First-principles data

Calculations on the (010) surface of Al6As2PSb3 (Cm) (12.5 Å film) with PBEsol yield an electron affinity of 4.37 eV.

With PBEsol, we obtain for the (010) surface of ordered In0.4Ga0.6As0.8Sb0.2 (Cm) (8.4 Å film) a theoretical smallest direct gap of 1.053 eV.

With PBEsol+D3(BJ), we obtain for the Al_{Si} defect (site 2 of 2) in ordered Ge0.5Si2.5N4 (I-4) (20% Al) a theoretical widest gap near the Fermi level of 3.086 eV and a theoretical gap between filled and empty levels of 0.000 eV.

With PBE+D3(BJ), we obtain for the (010) surface of ordered Ga0.5Al0.5N (Pmc2_1) (10.9 Å film) a theoretical smallest direct gap of 2.437 eV.

With r²SCAN, we obtain for the (001) surface of TiCoSi (Pnma) (13.8 Å film) a work function of 3.72 eV.

Calculations on Sn substituting for Sb in a sheet of InSbSe2Te (25% Sn) with PBEsol (remark: doubtful: the moment doesn't fit the electron count, so bands are partly filled on this k-mesh) yield a net spin moment of the cell of 0.531 μB and a largest spin moment on one atom of 0.052 μB.

Calculations on InZnSiN3 (Cc) with PBE (remark: doubtful: it includes the strain energy of another functional's geometry) yield a formation energy of -0.41 eV/atom.

With PBE, we obtain for the W_{Ta} defect (site 1 of 2) in ordered Ta0.8Nb0.2C (R-3m) (8.33% W) a lattice constant a of 3.162 Å, a lattice constant c of 38.76 Å, a mean distance from the doped site to its 6 nearest neighbours of 2.229 Å and a change in volume per atom of -0.464 %.

Calculations on the In_{Tl} defect in NaTl (Fd-3m) (6.25% In) with PBEsol yield a lattice constant a of 7.467 Å, a mean distance from the doped site to its 8 nearest neighbours of 3.215 Å and a change in volume per atom of -0.522 %.

Calculations on Ba4Hf2Zr2S11O (I4/mmm) with PBE yield a formation energy of -1.94 eV/atom.

Calculations on the (010) surface of ordered Zr0.5Ti0.5Si2 (Amm2) (9.0 Å film) with PBEsol yield a mean distance to the nearest neighbour of 2.500 Å, a distance between the film's outermost nuclei of 7.585 Å and a shortest distance between two atoms of 2.370 Å.

With PW91, we obtain for the (11-20) surface of ZnSnAsSb (R3m) (8.5 Å film) an ionization energy of 4.63 eV.

Calculations on the (11-20) surface of ordered In0.5Al0.5N (P3m1) (6.6 Å film) with HSE06@PBE yield a theoretical band gap of 2.19 eV. As measured, In0.5Al0.5N (alloy, wurtzite, P63mc) has an optical gap of 2.56 eV (film, sputtered on sapphire, degenerate n-type 10^20-10^21 cm-3, Burstein-Moss shifted).

Calculations on the (11-20) surface of InAl4Sb5 (R3m) (8.8 Å film) with LDA (remark: doubtful: it includes the strain energy of another functional's geometry) yield a surface energy of 0.65 J/m2.

With PBEsol, we obtain for the V_{W} (q = 0) defect in WO3 (Cmmm) (under +0.75% of biaxial strain in the (110) plane, 32-atom cell) (remark: doubtful: the moment doesn't fit the electron count, so bands are partly filled on this k-mesh) a net spin moment of the cell of 5.779 μB and a largest spin moment on one atom of 0.958 μB.

With SevenNet-l3i5 (machine-learned potential), we obtain for Hf3CoNiSi3 (Cmc2_1) a shear modulus (Hill average) of 68.41 GPa, a Young's modulus (Hill average) of 182.1 GPa, a highest zone-centre vibration of the computed cell of 389.7 cm⁻¹, an energy of mixing from Hf3Co2Si3 and Hf3Ni2Si3 in the Cmcm structure of -1.639 meV/atom, a Poisson's ratio (Hill average) of 0.331 and a longitudinal speed of sound in a polycrystal of 5.194 km/s.

Calculations on the V_{Se} (q = 0) defect (next to 3 Cr) in MoCrS2Se2 (P3m1) (24-atom cell) with LAK (remark: doubtful) yield a net spin moment of the cell of 10 μB.

With optB88-vdW, we obtain for the (010) surface of InSn (C2/m) (9.9 Å film) a work function of 4.13 eV.

Calculations on the (100) surface of ferroelectric orthorhombic ZrO2 (5.3 Å film) with PBE0@PBE (remark: doubtful: a label or description may not fit the structure that was computed) yield an electron affinity of 2.52 eV. In experiments on ZrO2 (phase not stated), the electron affinity is 2.07 eV.

Calculations on Cu3Au-type VPt3 with PBE yield a volume of 15.0 Å³/atom. When it is measured, the volume is 14.49 Å³/atom (diffraction).

Calculations on the Te_{Sb} defect (next to 1 Ga and 3 In) in Ga2InAsSb2 (P3m1) (1 in 8) with r²SCAN yield a density of states within about 0.4 eV of the Fermi level of 0.119 states/eV per atom.

With PBE, we obtain for the Mo_{Hf} defect (site 2 of 2) in ordered Hf0.6Zr0.4N (C2/m) (1 in 9) a density of states within about 0.4 eV of the Fermi level of 0.291 states/eV per atom.

Calculations on a neutral F vacancy in rutile MnF2 (P42/mnm) (24-atom cell) with B3LYP yield a theoretical widest gap near the Fermi level of 2.170 eV, a theoretical gap between filled and empty levels of 1.548 eV, a net spin moment of the cell of 1 μB and a largest spin moment on one atom of 4.655 μB. Experiment gives undoped MnF2 (rutile, P42/mnm) a band gap of 9.0 eV.

Calculations on a neutral Mo vacancy in WMoS4 (P-3m1) (48-atom cell) with r²SCAN+rVV10 (remark: doubtful) yield a net spin moment of the cell of 2 μB and a largest spin moment on one atom of 0.209 μB.